| compound | symmetry | system | theory | remark | result | measured |
|---|---|---|---|---|---|---|
| FeP | Pnma | on the lattice of FeAs | DFT (PBE) | - | DOS near EF (about ±0.4 eV) 0.573 states/eV per atom; highest spin moment of any atom 1.314 μB | unstrained FeP (orthorhombic MnP-type, Pnma): ordered moment 0.4 μB (for Fe, neutron powder diffraction) |
| InBAs2 | R3m | - | r2SCAN meta-GGA | without LO-TO splitting | highest optical phonon frequency at Γ 634 cm^-1 | - |
| VSnAs2Cl2 | P2/m | at 2 GPa | rVV10 | - | DOS near EF (about ±0.2 eV) 0.543 states/eV per atom; spin polarization near the Fermi level 39.55 %; highest spin moment of any atom 0.761 μB | - |
| RbSrInP2 | P-4m2 | on the lattice of RbCaInP2 | DFT (PBEsol) | - | average nearest-neighbor distance 2.884 angstrom; average distance from the Sr site to its 4 nearest neighbors 2.781 angstrom | - |
| PbSi5N8 | R-3m | +3% biaxial strain in the (0001) plane | DFT (PBE) | - | total energy per atom referenced to zero strain 29.72 meV per atom; direction-averaged in-plane stress σip (positive for tension) 15.72 GPa | - |
| zinc-blende gallium monoarsenide | - | - | r2SCAN meta-GGA | - | bulk modulus B0 72 GPa | bulk modulus 75.5 GPa (zincblende, 300 K) |
| Ba2ScGaO4F2 | I4/mmm | - | WC | - | electron effective mass 0.46 mₑ | - |
| K5AgS3 | P-62m | - | DFT (PBE) | - | theoretical lowest direct bandgap 1.261 eV | - |
| Cd3S2Se | P3m1 | +1.5% biaxial strain in the (0001) plane, other dimensions held | DFT (PBE) | doubtful | total energy per atom referenced to zero strain 3.858 meV per atom | - |
| MgCd2Se3 | P63mc | - | rSCAN | - | theoretical lowest direct bandgap 1.459 eV | - |
| Zr3WGe3Si5 | P2 | - | DFT (PBE) | - | lattice parameter a 5.059 angstrom; lattice parameter b 8.688 angstrom; c-axis length 5.139 angstrom; volumetric mass density 6.886 g/cm^3; average nearest-neighbor distance 2.649 angstrom; lattice angle β of the conventional cell 119.4 deg | - |
| hawleyite (cadmium monosulfide) | - | - | DFT (PBEsol) | - | theoretical energy gap 1.0 eV | band gap 2.4 eV (zincblende, 300 K, direct) |
| simple cubic elemental antimony | - | at 1.5 GPa | LAK | - | mean atomic volume 31 Å3/atom | Sb (Pm-3m) at ambient pressure: volume 31.55 Å³/atom (diffraction) |
| GaAl3O6 | R-3 | - | DFT (PBEsol) | - | bulk modulus B0 187 GPa | - |
| CaMg2Sb2 | P-3m1 | +0.75% biaxial strain in the (0001) plane | DFT-LDA | - | total energy per atom referenced to zero strain 1.007 meV per atom; direction-averaged in-plane stress σip (positive for tension) 0.779 GPa | - |
| Cd6ZnS7 | I-4m2 | - | DFT-LDA | - | hole conductivity effective mass (directional harmonic mean) 0.268 mₑ | - |
| MgH4ZnO4 | P2/m | - | PBE+D3(BJ) | - | theoretical lowest direct bandgap 3.213 eV | - |
| MgGeN2 (magnesium germanium nitride) | P3m1 | -0.5% biaxial strain in the (0001) plane | PET-MAD-S 1.6 (machine-learned potential) | without LO-TO splitting | highest optical phonon frequency at Γ 855 cm^-1 | - |
| NaMnGe3O8 | P-1 | - | PBE+U | - | highest spin moment of any atom 3.790 μB | - |
| In4PSb3 | P-4m2 | - | r2SCAN meta-GGA | - | mean atomic volume 33 Å3/atom | - |
| rock-salt sodium bromide | Fm-3m | - | WC | - | theoretical lowest direct bandgap 4.046 eV | band gap 7.4 eV |
| LiPtIn2 | Fm-3m | - | DFT (PBE) | - | DOS near EF (about ±0.2 eV) 0.251 states/eV per atom; average Fermi velocity 10.87 10⁵ m/s; GH 29.96 GPa; Young's modulus (Voigt–Reuss–Hill average) 80.36 GPa; C11 101.3 GPa; C12 75.69 GPa | - |
| NbTaMo2 | Fm-3m | - | DFT (PBE) | without LO-TO splitting | highest optical phonon frequency at Γ 238 cm^-1 | - |
| Ca2SnSb | Amm2 | +0.8% biaxial strain in the (010) plane | DFT (PBEsol) | - | theoretical energy gap 0.0 eV | - |
| WMo2 | Fmmm | +1.5% biaxial strain in the (001) plane | RPBE | - | DOS near EF (about ±0.2 eV) 0.556 states/eV per atom; average Fermi velocity 7.333 10⁵ m/s | - |
| KNaO | F-43m | at 10 GPa | DFT (PBE) | - | lattice parameter a 5.723 angstrom; volumetric mass density 2.767 g/cm^3; average nearest-neighbor distance 2.478 angstrom; shortest Na nearest-neighbour distance 2.478 angstrom; maximum first-shell bond length around sodium 2.478 angstrom; volume strain εV -17.65 % | - |
| Cs2MnS2 | Ibam | +2% uniaxial strain along [001] | PET-OMat-S+D3(BJ) (machine-learned potential) | - | mean atomic volume 33 Å3/atom | unstrained Cs2MnS2 (Ibam): volume 33.54 Å³/atom (diffraction) |
| zinc-blende GaN | F-43m | +2.4% biaxial strain in the (001) plane | GLLB-SC | - | theoretical lowest direct bandgap 2.640 eV | unstrained GaN (cubic, F-43m): band gap 3.3 eV |
| MoSSe | P-6m2 | at 1 GPa | PBE+D3(BJ) | - | theoretical energy gap 0.6 eV | MoSSe (P3m1): band gap 1.96 eV (film, 1 layer, 13 K, scanning tunnelling spectroscopy) |
| CdZn2Te3 | Cm | Cm order with 50% unlike pairs | PET-OMat-S (machine-learned potential) | - | mean atomic volume 32 Å3/atom | - |
| TiNbRu2 | Pmma | -1% biaxial strain in the (001) plane | PET-OMAD-S (machine-learned potential) | - | mean atomic volume 15 Å3/atom | - |
| SnGe3Se4 | Pm | +2% uniaxial strain along [100] | r2SCAN meta-GGA | doubtful | hole conductivity effective mass (directional harmonic mean) 0.389 mₑ | - |